PBEsol predicts that InB4Sb5 (Cm, No. 8) has an electronic density of states near the Fermi level (within about 0.2 eV) of 0.138 states/eV per atom. PBEsol gives a two-dimensional crystal of ordered BiOCl0.5Br0.5 a cell length a of 3.866 Å, a b lattice parameter of 7.727 Å, a mean NN distance of 2.572 Å and a thickness between the outermost atoms of 5.693 Å. r2SCAN gives SrNb2C2 (P2/m) (-2% biaxial strain in the (001) plane) an electronic density of states near the Fermi level (within about 0.2 eV) of 0.536 states/eV per atom, an E_strained − E_unstrained of 9.194 meV per atom and a mean biaxial stress (tension positive) of -3.986 GPa. LDA predicts that NbFeCo3Cu3 (P-4m2, No. 115) has a computed bandgap of 0.00 eV. PET-OMAD-S (machine-learned potential) gives Al2Ru (Fm-3m, No. 225) a mean atomic volume of 16.3 Å³ per atom. r2SCAN gives CdZnS2 (Ima2) (-1.5% biaxial strain in the (100) plane) a computed bandgap of 1.92 eV. GFN1-xTB (tight binding) predicts that In2GaN3 (P3m1, No. 156) (under +1.5% shear between [1-100] and [0001]) has an E_strained − E_unstrained of 0.320 meV per atom and a shearing stress of 0.420 GPa. PBE predicts that EuPdRuAs2 (P4/nmm, No. 129) has a density of 8.874 g/cm3, a mean NN distance of 2.658 Å, a cell length a of 4.297 Å, a c-axis lattice parameter of 10.32 Å and a mean distance d_avg of the 4 nearest atoms from the Ru site of 2.480 Å. PW91 gives TiWAl6 (P4/mmm, No. 123) (ε_biax = -0.8% in the (001) plane) a mean atomic volume of 15.3 Å³ per atom. PBEsol gives GeSi2 (P3m1, No. 156) (ε_biax = -0.8% in the (11-20) plane) (remark: without LO-TO splitting) a highest phonon wavenumber at q = 0 (without LO–TO splitting) of 492 cm-1. PBEsol gives TaNbO5 (P2/m) (-0.5% biaxial strain in the (010) plane) a distance from tantalum to the furthest atom in its first coordination sphere of 2.059 Å and a strain perpendicular to the (010) plane of 0.174 %. Measurements on unstrained LaBN2 (P-1) find a volume of 12.64 Å³/atom (diffraction). PBEsol predicts that LaBN2 (P-1, No. 2) (ε_biax = +1.5% in the (010) plane) has a mean atomic volume of 12.6 Å³ per atom.